Task: estimate the SCAN result for C15 Al2Ce.
Answer: a 7.937 Å
In experiments on it, a = 8.04 Å (C15 (Cu2Mg type)).

Q: What does MS2 give for Sr-åkermanite (MgO7Si2Sr2) (#113)?
A: The average volume per atom is 13.8 Å^3/atom.
Measurements on it find a volume of 13.81 Å³/atom (293 K, diffraction).

Task: estimate the vdW-DF-cx result for rocksalt AsGd.
Answer: formation energy -1.59 eV/atom
When AsGd (Fm-3m) is measured, the formation enthalpy is -74.4 kcal/mol (NaCl structure).

Q: What does r2SCAN0 give for Magnéli phase O7Ti4?
A: The spin magnetic moment of Ti is 0.69 μB.

Q: What does r2SCAN-L give for IrS2 (Pnma)?
A: The average volume per atom is 17.1 Å^3/atom.
In the lab, IrS2 (Pnma) shows a volume of 16.54 Å³/atom (diffraction).

Q: What does optB88-vdW give for A15 SnV3?
A: The formation energy is -0.04 eV/atom.
In the lab, it shows a formation enthalpy of -66.9 kJ/mol (cubic, 298 K).

Task: estimate the revTPSS result for monoclinic BiGeRbS4 (#14).
Answer: theoretical minimum direct band gap 2.01 eV

Task: estimate the G0W0 from r2SCAN result for calcite-type BFeO3 (#167) (on the r2SCAN+U structure).
Answer: theoretical bandgap energy 3.26 eV

Q: What does SCAN give for α-alane (AlH3)?
A: The average volume per atom is 8.2 Å^3/atom.
As measured, AlH3 (Pnnm) has a volume of 9.52 Å³/atom (293 K, diffraction).

Task: estimate the PBE0 result for orthorhombic Ag5S4Sb (#36).
Answer: formation energy -0.20 eV/atom

Q: What does G0W0 from r2SCAN, plus r2SCAN's shift by spin-orbit coupling give for scheelite-type SrMoO4 (I41/a) (on the r2SCAN structure)?
A: The theoretical minimum direct band gap is 6.22 eV.

Q: What does BEEF-vdW give for CsCl-type ITl (#221) (remark: too near zero to be told from an imaginary frequency; without LO-TO splitting)?
A: The highest optical phonon frequency at Γ is 20 cm^-1.
Measurements on ITl (Pm-3m) find a zone-centre TO phonon of 53 cm⁻¹ (CsCl type, infrared absorption).

Q: What does r2SCAN meta-GGA give for monoclinic BiP2S7Tl2 (#15)?
A: The average volume per atom is 26.6 Å^3/atom.
Measurements on it find a volume of 25.30 Å³/atom (175 K, diffraction).

Q: What does HSE06 hybrid DFT give for orthorhombic CdCu2S4Si (#31) (on the r2SCAN structure)?
A: The theoretical minimum direct band gap is 2.34 eV.
Experimentally, it has a band gap of 2.45 eV (orthorhombic).

Task: estimate the rev-vdW-DF2 result for cubic TeYb (#225).
Answer: single-crystal elastic constant C33 113 GPa, single-crystal elastic constant C44 19.5 GPa and single-crystal elastic constant C66 19.5 GPa

Q: What does RPBE give for triclinic K2Mo2O7 (#2) (remark: it relaxed far from the starting structure)?
A: The average volume per atom is 19.3 Å^3/atom.
Experimentally, it has a volume of 15.79 Å³/atom (diffraction).

Q: What does revPBE give for beta-Bi2Mo2O9 (remark: the highest of several in any direction)?
A: The long-wavelength LO phonon frequency ωLO is 916 cm^-1.

Task: estimate the revPBE result for A15 Nb3Pb.
Answer: net magnetization 0.00 μB per atom

Task: estimate the DD-r2SCANH with spin-orbit coupling result for eulytine-type Bi4Ge3O12 (on the r2SCAN structure).
Answer: theoretical minimum direct band gap 5.49 eV
Experimentally, it has a band gap of 4.1 eV (eulytite, 298 K, approximate value).

Q: What does revPBE give for Ba2YTaO6 (Fm-3m)?
A: The theoretical minimum direct band gap is 3.46 eV.
As measured, it has a band gap of 4.6 eV (powder, diffuse reflectance).

Task: estimate the r2SCAN meta-GGA result for GdVO4 (I41/amd).
Answer: formation energy -3.25 eV/atom

Q: What does PBE0 give for tetragonal AuCsI3 perovskite?
A: The formation energy is -0.81 eV/atom.

Task: estimate the r2SCAN with independent particles and r2SCAN's gap, at 589 nm result for β-Ga2O3 (#12) (on the r2SCAN structure).
Answer: refractive index n 1.98 and birefringence magnitude 0.0172
As measured, it has a refractive index of 1.93.

Task: estimate the rev-vdW-DF2 result for cadmoselite (CdSe).
Answer: theoretical minimum direct band gap 0.43 eV
Experimentally, it has a band gap of 1.7 eV (bulk).

Q: What does HSE06+D3 give for orthorhombic ClO3PbV (#62)?
A: The a is 10.025 Å, the lattice constant b is 5.212 Å and the cell length c is 7.143 Å.
Experimentally, it has a = 10.058, b = 5.289, c = 7.187 Å (single crystal, 298 K, single-crystal X-ray diffraction, on the paper's own axes).

Task: estimate the PBE0 result for monoclinic AsISe (#14) (on the r2SCAN+rVV10 structure) (remark: it relaxed far from the starting structure).
Answer: theoretical minimum direct band gap 2.78 eV

Q: What does B3LYP give for tetragonal CuLaOTe (#129)?
A: The formation energy is -2.13 eV/atom.

Q: What does MS2 give for Ba4Cu3Ge20 (Pm-3n)?
A: The average volume per atom is 22.0 Å^3/atom.
As measured, it has a volume of 22.53 Å³/atom (diffraction).

Task: estimate the revPBE+D3 result for tetragonal Ru2Si2U (#139).
Answer: spin magnetic moment of U 1.69 μB
In experiments on it, the ordered moment is 0.03 μB (for U, low temperature ordered moment).

Q: What does HSE06+D3 give for RbPSe6 (Pca21)?
A: The a is 11.597 Å, the lattice constant b is 6.727 Å and the cell length c is 11.101 Å.
Measurements on RbPSe6 (Pca21) find a = 11.776, b = 6.858, c = 11.46 Å (293 K, diffraction, on the paper's own axes).

Task: estimate the LAK result for orthorhombic B6LaNi12 (#36).
Answer: average volume per atom 10.6 Å^3/atom
When it is measured, the volume is 10.37 Å³/atom (diffraction).

Q: What does B3LYP give for corundum-type Mg4Ta2O9 (P-3c1)?
A: The theoretical minimum direct band gap is 6.26 eV.